Simulation summary

formula & symmetry & system & functional & remark & result & observed \\
\hline
LiGaTaP3 & Ama2 & - & PET-MAD-S 1.6 (machine-learned potential) & - & atomic volume 16.5 Å³ per atom & - \\
germanium carbide & No. 194 & - & DFT (LDA) & - & computed direct gap E$_g$,dir 0.398 eV & - \\
HfSi$_2$O$_6$ & No. 21 & - & SevenNet-l3i5 (machine-learned potential) & - & formation energy from the elements -2.96 eV atom⁻¹ & - \\
AsTaCl$_8$ & No. 3 & - & DFT-PBE & - & effective mass of electrons 1.95 m_e & - \\
ordered In$_{0.2}$Ga$_{0.4}$Al$_{0.4}$P & No. 44 & - & DFT (LDA) & - & atomic volume 20.8 Å³ per atom & - \\
Tl$_2$BiSbTe$_4$ & No. 12 & - & DFT-PBE & doubtful: the gap is so narrow that the bands may be inverted & effective mass of electrons 0.10 m_e & - \\
Sr2TiZrO6 & P4/mmm & at 1.5 GPa & rigid-ion Morse (force field) & - & atomic volume 13.2 Å³ per atom & - \\
nickel disilicide & No. 225 & -1.2% biaxial strain in the (001) plane & DFT (r2SCAN) & - & computed band gap 0.00 eV & - \\
AlTa$_2$IrCo$_8$ & No. 8 & - & DFT-PBE & - & ⟨d⟩ from the Al site to its 12 NNs 2.569 Å & - \\
ordered Ta$_{0.125}$Nb$_{0.875}$P & No. 42 & - & revTPSS & - & computed band gap 0.00 eV & - \\
nickel monosilicide & No. 59 & -1.2% uniaxial strain along [010] & DFT (r2SCAN) & - & atomic volume 11.3 Å³ per atom & unstrained NiSi (Pnma): volume 12.10 Å³/atom (diffraction) \\
Li2TiF6 & P42/mnm & -4.5% biaxial strain in the (001) plane & DFT-PBEsol & doubtful & E(ε) − E(0) 17.87 meV/atom & - \\